DFT results

We ran hybrid DFT (HSE06) on zinc tin antimonide (ZnSnSb₂) [I4̄2d] (remark: doubtful: the result may owe much to the strain of another method's geometry) and found that its calculated widest gap near the Fermi level is 0.383 eV and its calculated gap between filled and empty levels is 0.383 eV. As measured, ZnSnSb2 (I-42d) has a band gap of 0.4 eV (chalcopyrite). We ran hybrid DFT (HSE06) on substitutional Sb on the S site (2-fold site) in In₅As₃S₃ [Pm] (1 out of 9) and found that its calculated widest gap near the Fermi level is 0.681 eV and its calculated gap between filled and empty levels is 0.000 eV. We ran r²SCAN+D3(BJ)-ATM on substitutional I on the Te site in ordered ZnSe₀.₇₅Te₀.₂₅ [Pmm2] (1 out of 4) and found that its calculated widest gap near the Fermi level is 1.416 eV and its calculated gap between filled and empty levels is 0.000 eV. When the neutral O vacancy (site 1 of 4) in JBW zeolite silicon dioxide (calculated in a cell of 36 atoms) is calculated with hybrid DFT (HSE06), the calculated widest gap near the Fermi level is 6.644 eV and the calculated gap between filled and empty levels is 6.644 eV. Experiment gives undoped SiO2 (amorphous, fused silica) a band gap of 9.0 eV (298 K). We ran r²SCAN+D4 on the neutral O vacancy (site 3 of 6) in LiH₃Se₂O₆ [Pc] (calculated in a cell of 48 atoms) and found that its calculated widest gap near the Fermi level is 3.502 eV and its calculated gap between filled and empty levels is 3.502 eV. In experiments on undoped LiH3Se2O6 (Pc), the optical gap is 4.9 eV (single crystal, 298 K, approximate value, optical absorption edge). When the neutral K vacancy in K₃TeH [Pm3̄m] (calculated in a cell of 40 atoms) is calculated with hybrid DFT (HSE06), the calculated widest gap near the Fermi level is 3.844 eV, the calculated gap between filled and empty levels is 0.000 eV, the net spin moment of the cell is 1 μB and the largest spin moment on one atom is 0.114 μB. When I substituting for Se in Cs4KCuO2Se [P4/mmm] (1 in 4) is calculated with mBEEF (remark: doubtful: the moment doesn't fit the electron count, so bands are partly filled on this k-mesh), the calculated widest gap near the Fermi level is 0.908 eV and the calculated gap between filled and empty levels is 0.000 eV. We ran DD-r²SCANH on ordered Sc₀.₃₇₅Ga₀.₃₇₅Al₀.₂₅N [Cmm2] and found that its calculated widest gap near the Fermi level is 4.193 eV and its calculated gap between filled and empty levels is 4.193 eV. When substitutional Rh on the Al site in delafossite silver aluminum oxide [R3̄m] (1 out of 13) is calculated with MS1, the calculated widest gap near the Fermi level is 1.419 eV and the calculated gap between filled and empty levels is 1.419 eV. When undoped AgAlO2 (R-3m) is measured, the optical gap is 3.6 eV (powder, diffuse reflectance). When substitutional Ir on the Nb site in ferroelectric LN [R3c] (1 out of 8) is calculated with r²SCANh (remark: doubtful: the run may have ended in a false, metastable or unconverged electronic or spin state), the calculated widest gap near the Fermi level is 1.472 eV and the calculated gap between filled and empty levels is 0.000 eV. Experiment gives LiNbO3 (R3c) an optical gap of 3.95 eV (taking the gap as indirect, at an unstated temperature, by optical absorption, on a near-stoichiometric single crystal). We ran hybrid DFT (HSE06) on ThTlTe₂Cl [P1̄] and found that its calculated widest gap near the Fermi level is 1.984 eV and its calculated gap between filled and empty levels is 1.984 eV. We ran DD-r²SCANH on Ga substituting for Ge (site 2 of 2) in SnGe2SiSe8 [P2] (1 in 8) (remark: doubtful: the k-mesh, or the interpolation on it, may be too coarse) and found that its calculated widest gap near the Fermi level is 2.257 eV. We ran hybrid DFT (HSE06) on a neutral Te-on-Zn antisite (site 3 of 3) in CdZn3S2Te2 [Pm] (32-atom cell) and found that its calculated widest gap near the Fermi level is 1.107 eV and its calculated gap between filled and empty levels is 1.107 eV. We ran r²SCAN+D3(BJ) on the neutral Hg vacancy (4-fold site) in Hg₂TeBr₃ [P2₁/c] (calculated in a cell of 24 atoms) and found that its calculated widest gap near the Fermi level is 1.464 eV and its calculated gap between filled and empty levels is 1.464 eV. Experiment gives undoped Hg2TeBr3 (P21/c) a band gap of 2.03 eV (optical absorption edge). When the neutral H vacancy (site 1 of 2) in RbH₄VO₂F₄ [C2/c] (calculated in a cell of 24 atoms) is calculated with hybrid DFT (HSE06) (remark: doubtful), the calculated widest gap near the Fermi level is 2.510 eV. When substitutional As on the S site (site 3 of 4) in Ca₂GeS₄ [P2₁] (1 out of 16) is calculated with GW (G0W0 from r²SCAN), the calculated widest gap near the Fermi level is 1.823 eV and the calculated gap between filled and empty levels is 1.823 eV.